Simulation summary

crystal; symmetry; system; method; remark; result; measured
Sn3As2Se6; #162; -; DFT (r2SCAN); -; "density 5.471 g/cm^3; mean nearest-neighbour distance 2.813 Å; length of lattice vector a 6.909 Å; c-axis length 7.195 Å; mean As-site bond distance (CN = 6) 2.756 Å"; -
CaCoPt2Ga4; #166; -; DFT-PBEsol; -; volume per atom 16.5 Å³ per atom; -
ordered KAlS1.5Te0.5; #5; keeping the Ag2Al2S3Te lattice; N12-SX; -; computed band gap E_g 3.52 eV; -
Ag2TiCl6; R-3; -; PET-MAD-S 1.6+D3(BJ) (machine-learned potential); -; ΔE_f -1.32 eV per atom; -
molybdenum digermanide; #180; -; DFT (r2SCAN); -; volume per atom 15.0 Å³ per atom; MoGe2 (Pnma): volume = 15.65 Å³/atom (diffraction)
KCrF2Cl2; #123; -; PBEsol+DMFT; not the ground state; "largest long-lived d-shell local moment in the paramagnetic state 2.973 Bohr magnetons; largest instantaneous d-shell moment m_inst 3.081 Bohr magnetons"; -
Ca2FeBiO6; #12; -; hybrid DFT (HSE06); not the ground state; total magnetic moment per atom 0.50 μ_B/atom; -
CaY2ZrO6; #146; -; DFT (r2SCAN); -; ΔE_f -3.75 eV per atom; -
Ti2CoRuSi2; #160; -; DFT (r2SCAN); -; electronic density of states near the Fermi level (within about 0.2 eV) 0.610 states/eV per atom; -
Ga3AlBP5; #160; -; r2SCAN+SOC; -; direction-averaged hole mass m_h (harmonic mean) 0.267 m0; -
Ti3Se4; #12; +0.75% [001] uniaxial strain; PET-OMat-S (machine-learned potential); -; "energy difference ΔE with respect to the unstrained lattice 0.235 meV/atom; longitudinal stress in uniaxial tension (+) or compression (−) 0.507 GPa"; -
CoAlNO; #26; -; DFT (r2SCAN); not the ground state; volume per atom 10.9 Å³ per atom; -